{"formula": "Rb2TeSe2 (110) surface", "sg": "Cmc21", "case": "19.0-Å-thick slab", "xc": "N12-SX", "electron affinity χ [eV]": 2.4}
{"formula": "AgAt (110) surface", "sg": "F-43m", "case": "7.0-Å-thick slab", "xc": "DFT-PBEsol", "electron affinity χ [eV]": 3.8}
{"formula": "InAl2NP2", "sg": "Imm2", "case": "(100) surface, 5.6 Å film", "xc": "DFT (LDA)", "electron affinity χ [eV]": 4.7}
{"formula": "Li2TeCl6", "sg": "P-31m", "case": "two-dimensional crystal, number of layers: 2", "xc": "rVV10", "electron affinity χ [eV]": 4.8}
{"formula": "PbMn2I6", "sg": "C2/m", "case": "two-dimensional crystal, 1 monolayer", "xc": "rVV10", "electron affinity χ [eV]": 4.4}
{"formula": "Ag2HgGeSe4", "sg": "I-42m", "case": "(100) surface, 5.9 Å film", "xc": "optPBE-vdW", "electron affinity χ [eV]": 4.7}
{"formula": "In2Ga2AsSb3 (11-20) surface", "sg": "P3m1", "case": "6.6-Å-thick slab", "xc": "DFT-PBEsol", "electron affinity χ [eV]": 4.4}
{"formula": "FeF2 (110) surface", "sg": "C2/m", "case": "12.0-Å-thick slab", "xc": "WC", "remark": "not the ground state", "electron affinity χ [eV]": 4.4}
{"formula": "Ag2CdSiS4", "sg": "I-42m", "case": "(100) surface, 5.5 Å film", "xc": "HSE12", "electron affinity χ [eV]": 3.0}
{"formula": "2H-WS2", "sg": "P63/mmc", "case": "sheet, 1 layer", "lab value": "WS2 (R3m): electron affinity = 3.62 eV (film, 1 layer, inverse photoemission with UPS)", "xc": "HSE06@PBE", "electron affinity χ [eV]": 3.5}
{"formula": "LiCaCoH6 (110) surface", "sg": "F-43m", "case": "9.4-Å-thick slab", "xc": "TASK", "electron affinity χ [eV]": 2.2}
{"formula": "Mg2CdZn2Se5", "sg": "R3m", "case": "(11-20) surface, 6.2 Å film", "xc": "HISS", "electron affinity χ [eV]": 3.3}
{"formula": "CaOBr", "case": "Cl substituting for Br in a sheet, 1 in 8", "xc": "DFT-PBEsol", "electron affinity χ [eV]": 4.4}
{"formula": "orthorhombic SiAs2", "sg": "Pbam", "case": "two-dimensional crystal, number of layers: 2", "xc": "HISS", "electron affinity χ [eV]": 3.6}
{"formula": "Pt3NiO8", "case": "neutral Ni-on-Pt antisite in a sheet, 36-atom cell", "xc": "hybrid DFT (HSE06)", "electron affinity χ [eV]": 6.4}
{"formula": "In2TiF6", "sg": "C2/m", "case": "(010) surface, 11.3 Å film", "xc": "DFT-PBEsol", "electron affinity χ [eV]": 4.6}